Simulation summary

Crystal  Symmetry  Case  Method  Result  observed
MnGe3S2Se2  Imm2  biaxially strained by +1.5% in the (001) plane  DFT (LDA)  net spin moment 0.62 μB per atom  -
calcio-olivine (dicalcium silicate)  -  -  rigid-ion Morse (force field)  volume 13.9 Å³/atom  volume = 13.81 Å³/atom (diffraction)
YCoGe2O7  Cmme  -  DFT-r2SCAN  maximum local spin moment 1.890 Bohr magnetons  -
tantalum niobium oxide (Ta3NbO10)  Pmm2  +1.5% biaxial (001) strain at constant perpendicular cell length  DFT-PBE  conduction-band effective mass 0.61 m₀  -